{"compound": "GeSi7", "space_group": "P-43m", "system": "+1% uniaxial strain along [111]", "method": "DFT (PBE)", "remark": "without LO-TO splitting", "highest zone-center phonon frequency [cm⁻¹]": 489}
{"compound": "rutile titanium dioxide", "method": "revPBE", "remark": "without LO-TO splitting", "highest zone-center phonon frequency [cm⁻¹]": 755, "measured": "highest zone-centre phonon = 24.78 THz, or 826.6 cm⁻¹ (rutile, B2g mode, Raman scattering)"}
{"compound": "SiGe", "space_group": "P2_1/m", "system": "+2.4% biaxial strain in the (001) plane", "method": "Tersoff (force field)", "remark": "without LO-TO splitting", "highest zone-center phonon frequency [cm⁻¹]": 497, "measured": "Si0.5Ge0.5 (diamond-type random alloy, Fd-3m): highest zone-centre phonon = 490 cm⁻¹ (film, 300 K, Raman scattering)"}
{"compound": "In3Au2AlSb6", "space_group": "C222", "method": "SevenNet-0 (machine-learned potential)", "remark": "without LO-TO splitting", "highest zone-center phonon frequency [cm⁻¹]": 274}